[MACE-MPA-0 (machine-learned potential)] Nb1 O6 Sr2 Ti1 (P4/mmm) (remark: without LO-TO splitting): top optical phonon = 643 cm-1
[MACE-MPA-0 (machine-learned potential)] SrCaZr2O6 (Fm-3m) (remark: without LO-TO splitting): top optical phonon = 829 cm-1
[DFT (PBE)] cubic sodium molybdate, +0.75% biaxial strain parallel to (111) (remark: without LO-TO splitting): top optical phonon = 867 cm-1; vs experiment: unstrained Na2MoO4 (cubic spinel, Fd-3m): highest zone-centre phonon 888 cm⁻¹ (powder, 300 K, Raman spectroscopy)
[SevenNet-l3i5 (machine-learned potential)] Mg2CdZnO4 (P4/mmm), +3% biaxial strain in the (001) plane (remark: without LO-TO splitting): top optical phonon = 585 cm-1